{"compound": "alumotantite (aluminum orthotantalate)", "method": "r2SCAN", "electronic permittivity by r2SCAN": 4.49}
{"compound": "tetragonal AuCs2K2", "space_group": "P4/mmm", "method": "r²SCAN+rVV10", "calculated band gap [eV]": 0.0}
{"compound": "tetragonal Na3PS4", "space_group": "P-421c", "lab value": "band gap 4.05 eV (powder, UV-vis diffuse reflectance)", "method": "HSE06", "calculated least direct gap [eV]": 3.37}
{"compound": "tetragonal TeZr3 (110)", "space_group": "I-4", "method": "r2SCAN", "adsorption energy of whole NH3 in r2SCAN [eV]": -0.97}
{"compound": "cubic Co2GaNb (110)", "space_group": "Fm-3m", "method": "r2SCAN", "adsorption energy of H by r2SCAN [eV]": -1.02, "adsorption energy of OH by r2SCAN [eV]": -1.733, "adsorption energy of H less that of OH by r2SCAN [eV]": 0.71}
{"compound": "orthorhombic CGeNb3 (131)", "space_group": "Cmcm", "method": "r2SCAN", "work function [eV]": 4.2}
{"compound": "trigonal As2Ge2Se5 (0001)", "space_group": "P-3m1", "method": "HSE06, as a correction to r²SCAN+rVV10", "ionisation energy by HSE06 [eV]": 4.75, "electron affinity by HSE06 at the most stable face [eV]": 4.12}
{"compound": "L12 Pt3Pb", "space_group": "Pm-3m", "method": "r²SCAN with the RPA's correction", "mean energy of a set of vacancies with the RPA's correction [eV]": 0.74}
{"compound": "wolframite indium orthotantalate", "method": "QSGW with the vertex", "band gap by QSGW with the vertex [eV]": 6.53, "least direct gap by QSGW with the vertex [eV]": 6.72}
{"compound": "monoclinic S5Tl7", "space_group": "C2/m", "method": "r2SCAN", "energy of formation [eV/atom]": -0.3}
{"compound": "Ba2Ag2Te3", "space_group": "C2/m", "system": "(001) surface", "method": "r2SCAN", "surface energy [J/m2]": 0.4}
{"compound": "orthorhombic Ga13Nb5", "space_group": "Cmmm", "method": "r2SCAN", "density [g/cm³]": 7.96, "energy above competing phases [meV/atom]": -5, "cohesive energy [eV/atom]": 4.20, "states at Fermi level [per eV per atom]": 0.29}
{"compound": "cubic Ba2C3Cs2O9 (301)", "space_group": "I213", "method": "r²SCAN+rVV10", "remark": "may be polar", "surface energy [J/m2]": 0.6}
{"compound": "tetragonal silver gallium ditelluride (AgGaTe2)", "space_group": "P-4m2", "system": "Va_Ag^{0} defect, μ_Ag at the Ag-rich limit", "method": "r²SCAN+rVV10", "defect formation energy [eV]": 0.0}
{"compound": "tetragonal Ag2SiTe4Zn (001)", "space_group": "I-4", "method": "r²SCAN+rVV10", "remark": "may be polar", "surface energy [J/m2]": 0.5}
{"compound": "monoclinic Al12BC11Ta36", "space_group": "P2/m", "system": "spin-restricted", "method": "r2SCAN", "calculated band gap [eV]": 0.0}
{"compound": "hexagonal As4NaPd6 (10-11)", "space_group": "P-6m2", "method": "r2SCAN", "surface energy [J/m2]": 0.7}
{"compound": "tetragonal ordered AlSb0.5As0.5", "space_group": "I-42d", "method": "G0W0@r²SCAN", "calculated band gap by G0W0 [eV]": 2.12}
{"compound": "hexagonal CeCo3Cu2", "space_group": "P6/mmm", "method": "r2SCAN", "net moment [μB/atom]": 0.5}
{"compound": "monoclinic ordered Mg0.0625Hg0.5Cd0.4375O", "space_group": "C2/m", "method": "HSE06", "calculated band gap [eV]": 2.1}
{"compound": "orthorhombic Be36C36N71P", "space_group": "Fmm2", "method": "r2SCAN", "density [g/cm³]": 2.15, "energy above competing phases [meV/atom]": 95, "cohesive energy [eV/atom]": 5.75}
{"compound": "tetragonal Ir3Si", "space_group": "I4/mcm", "lab value": "density 18.511 g/cm³ (X-ray)", "method": "PBEsol", "density [g/cm³]": 18.48, "energy above competing phases [meV/atom]": -2, "states at Fermi level [per eV per atom]": 0.58}
{"compound": "orthorhombic MnSi2Th", "space_group": "Cmcm", "method": "r2SCAN", "largest atomic moment [μB]": 3.04, "magnetisation [T]": 0.00, "size of the spin polarisation at Fermi level [%]": 0.00, "lead of parallel spins over the best other order [meV per magnetic atom]": -21}
{"compound": "tetragonal As2CePd2 (103)", "space_group": "I4/mmm", "method": "r2SCAN", "work function [eV]": 3.9}
{"compound": "tetragonal Ta5W4 (301)", "space_group": "I4/mmm", "method": "r2SCAN", "work function [eV]": 4.8}
{"compound": "orthorhombic AlN2Zr4 (130)", "space_group": "Cmcm", "method": "r2SCAN", "work function [eV]": 3.6}
{"compound": "monoclinic O48Si16TiW7", "space_group": "C2", "method": "r²SCAN+U", "energy of formation [eV/atom]": -2.7}
{"compound": "orthorhombic BaKO4V", "space_group": "Pnma", "method": "r2SCAN", "net moment [μB/atom]": 0.0}
{"compound": "NiCo3O8", "space_group": "R-3m", "method": "r²SCAN+U+rVV10", "largest atomic moment [μB]": 1.04, "magnetisation [T]": 0.00, "lead of parallel spins over the best other order [meV per magnetic atom]": -13}
{"compound": "orthorhombic CrLaOS2", "space_group": "Pnma", "method": "HSE06", "calculated band gap [eV]": 2.1}
{"compound": "Na2ICl", "space_group": "R-3m", "system": "(10-14) surface", "method": "r²SCAN+rVV10", "ionization energy [eV]": 5.7}
{"compound": "orthorhombic ordered Hf0.5Ti0.5O2", "space_group": "P21212", "lab value": "Hf0.5Ti0.5O2 (orthorhombic, Pbcn): optical gap 3.42 eV (film, as deposited, indirect allowed transition, XPS Hf:Ti 0.48:0.52, optical absorption)", "method": "HSE06", "calculated band gap [eV]": 4.3}